DFT results

r2SCAN meta-GGA run on rock-salt LaS [Fm-3m] finished: shear modulus = 42 GPa, elastic modulus (E) = 107 GPa
r2SCAN+rVV10 run on La3 S6 Sn1 [Cm] finished: shear modulus = 20 GPa, elastic modulus (E) = 54 GPa
r2SCAN meta-GGA run on C3 Te2 Y6 [R-3m] finished: shear modulus = 46 GPa, elastic modulus (E) = 116 GPa
r2SCAN+rVV10 run on Mg3SeS2 [Immm] finished: shear modulus = 55 GPa, elastic modulus (E) = 132 GPa
r2SCAN meta-GGA run on Cu1 Hf4 Si3 [Pmm2] finished: shear modulus = 94 GPa, elastic modulus (E) = 235 GPa
r2SCAN meta-GGA run on Al1 P1 Pd5 [P4/mmm] finished: shear modulus = 71 GPa, elastic modulus (E) = 189 GPa
r2SCAN meta-GGA run on Al1 Ir2 Ti1 [I4/mmm] finished: shear modulus = 132 GPa, elastic modulus (E) = 338 GPa
r2SCAN meta-GGA run on Cu2 Ge1 Pt5 [Pbam] finished: shear modulus = 53 GPa, elastic modulus (E) = 147 GPa
r2SCAN meta-GGA run on ε-Ni3N finished: shear modulus = 80 GPa, elastic modulus (E) = 213 GPa
r2SCAN meta-GGA run on Sr3Rh2O7 [Ccce] finished: shear modulus = 52 GPa, elastic modulus (E) = 140 GPa
r2SCAN+rVV10 run on ordered ZnTe0.5S0.5 [P-4m2] finished: shear modulus = 29 GPa, elastic modulus (E) = 75 GPa
r2SCAN+rVV10 run on Br1 H1 O1 Pb1 [C2/m] finished: shear modulus = 15 GPa, elastic modulus (E) = 39 GPa
r2SCAN meta-GGA run on PbSc2Te4 [P2/m] finished: shear modulus = 24 GPa, elastic modulus (E) = 61 GPa
r2SCAN meta-GGA run on SrSiO3 [R-3m] finished: shear modulus = 103 GPa, elastic modulus (E) = 255 GPa
r2SCAN meta-GGA run on Co3 Ge2 Mn1 [P-3m1] finished: shear modulus = 87 GPa, elastic modulus (E) = 228 GPa
r2SCAN meta-GGA run on Ga1 N1 O2 Zn2 [Cmc2_1] finished: shear modulus = 60 GPa, elastic modulus (E) = 161 GPa
r2SCAN+rVV10 run on As1 Cl1 Sr2 [R-3m] finished: shear modulus = 21 GPa, elastic modulus (E) = 52 GPa
r2SCAN meta-GGA run on ordered Cd0.75Zn0.25O [Pmn2_1] finished: shear modulus = 21 GPa, elastic modulus (E) = 59 GPa
r2SCAN meta-GGA run on As3 P1 Si2 Zn2 [C2] finished: shear modulus = 51 GPa, elastic modulus (E) = 127 GPa
r2SCAN meta-GGA run on O7 Os1 Ra3 [P4/mbm] finished: shear modulus = 34 GPa, elastic modulus (E) = 88 GPa
r2SCAN meta-GGA run on Cu2 Fe1 Pb1 Se4 [I-42m] finished: shear modulus = 16 GPa, elastic modulus (E) = 44 GPa
r2SCAN meta-GGA run on La4 Pt3 [R-3c] finished: shear modulus = 16 GPa, elastic modulus (E) = 44 GPa
r2SCAN meta-GGA run on As3 Be2 Ge2 P1 [C2] finished: shear modulus = 61 GPa, elastic modulus (E) = 147 GPa
r2SCAN+rVV10 run on Ni8 Ru1 [I4/mmm] finished: shear modulus = 111 GPa, elastic modulus (E) = 287 GPa
r2SCAN meta-GGA run on As4 Ge1 Si1 Zn2 [I-4] finished: shear modulus = 46 GPa, elastic modulus (E) = 114 GPa
r2SCAN meta-GGA run on pyrochlore Nd2Zr2O7 finished: shear modulus = 94 GPa, elastic modulus (E) = 240 GPa; vs measured: shear modulus = 86 GPa (powder), Young's modulus = 219 GPa (powder)
r2SCAN+U run on Mg1 Nb4 O12 V1 [P1] finished: shear modulus = 61 GPa, elastic modulus (E) = 153 GPa
r2SCAN meta-GGA run on NaGaSi2O6 [C2/c] finished: shear modulus = 75 GPa, elastic modulus (E) = 188 GPa
r2SCAN meta-GGA run on Ca5 O12 P3 [P6_3/m] finished: shear modulus = 40 GPa, elastic modulus (E) = 101 GPa
r2SCAN meta-GGA run on O1 Sc3 V1 [P4/mmm] finished: shear modulus = 58 GPa, elastic modulus (E) = 145 GPa
r2SCAN meta-GGA run on Nb2 Ni5 [Ibam] finished: shear modulus = 74 GPa, elastic modulus (E) = 201 GPa
r2SCAN meta-GGA run on Ni4AlSi3 [R3] finished: shear modulus = 76 GPa, elastic modulus (E) = 202 GPa